Computed values

Formula, Space group, Case, Theory, Result, expt.
monoclinic Y2Mg3Si3N8, Pm, "Al replacing Si (site 2 of 2), 1 out of 6", r²SCAN0, theoretical largest energy gap near the Fermi level 2.539 eV; theoretical highest occupied to lowest unoccupied eigenvalue gap 0.000 eV; net spin magnetic moment per cell 1 μB; maximum local spin moment 0.366 μB, -
Mg2MnI6, -, sheet, HSE06, theoretical largest energy gap near the Fermi level 4.026 eV; theoretical highest occupied to lowest unoccupied eigenvalue gap 4.026 eV; maximum local spin moment 4.547 μB, -
triclinic Sn2PbS3, P-1, "neutral S vacancy (site 1 of 3), supercell size: 36 atoms", HSE06, theoretical largest energy gap near the Fermi level 1.326 eV; theoretical highest occupied to lowest unoccupied eigenvalue gap 1.326 eV, -
M'-yttrium orthotantalate, P2/c, -, HSE06, theoretical largest energy gap near the Fermi level 5.765 eV; theoretical highest occupied to lowest unoccupied eigenvalue gap 5.765 eV, "optical gap 5.1 eV (at an unstated temperature, from absorption and luminescence, on a powder)"